{"formula": "PbVO₄B", "sg": "#62", "xc": "DFT-r2SCAN", "formation energy [eV per atom]": -2.3}
{"formula": "AuTm", "sg": "#63", "xc": "DFT-PBEsol", "formation energy [eV per atom]": -0.9}
{"formula": "Cd₂CuCsSe₃", "sg": "#40", "xc": "DFT-HSE06", "formation energy [eV per atom]": -0.8}
{"formula": "NiRb₃O₄", "sg": "#121", "xc": "DFT-r2SCAN", "formation energy [eV per atom]": -1.1}
{"formula": "PbB₂₆O₄₀", "sg": "#5", "xc": "DFT-HSE06", "formation energy [eV per atom]": -2.4}
{"formula": "BaLiSb", "sg": "#194", "xc": "r²SCAN+rVV10", "formation energy [eV per atom]": -1.1}
{"formula": "CuMnOF2", "sg": "P-1", "xc": "r²SCAN+rVV10", "formation energy [eV per atom]": -2.0}
{"formula": "Re₂Ti", "sg": "#139", "xc": "DFT-PBE", "formation energy [eV per atom]": -0.3}
{"formula": "trititanium tetranitride", "sg": "#176", "xc": "DFT-PBE", "formation energy [eV per atom]": -1.3}
{"formula": "La2RuI2", "sg": "R-3m", "xc": "r²SCAN+rVV10", "formation energy [eV per atom]": -1.0}
{"formula": "diarsenic pentoxide", "sg": "#199", "xc": "r²SCAN+U", "formation energy [eV per atom]": -1.1, "lab value": "As2O5 (P212121): formation enthalpy -221.1 kcal/mol (298 K)"}
{"formula": "RhLuGe", "sg": "#62", "xc": "DFT-r2SCAN", "formation energy [eV per atom]": -1.0}
{"formula": "SnPt₂U₂", "sg": "#136", "xc": "DFT-r2SCAN", "formation energy [eV per atom]": -0.8}
{"formula": "La3SbO3F3", "sg": "R-3m", "xc": "r²SCAN+D4", "formation energy [eV per atom]": -3.7}
{"formula": "Pd₂As", "sg": "#44", "case": "without spin polarization", "xc": "DFT-r2SCAN", "formation energy [eV per atom]": -0.3}
{"formula": "ilmenite-type cadmium metatitanate", "xc": "DFT-r2SCAN", "formation energy [eV per atom]": -2.6, "lab value": "formation enthalpy -1231 kJ/mol (298 K, Barin's thermochemical tables)"}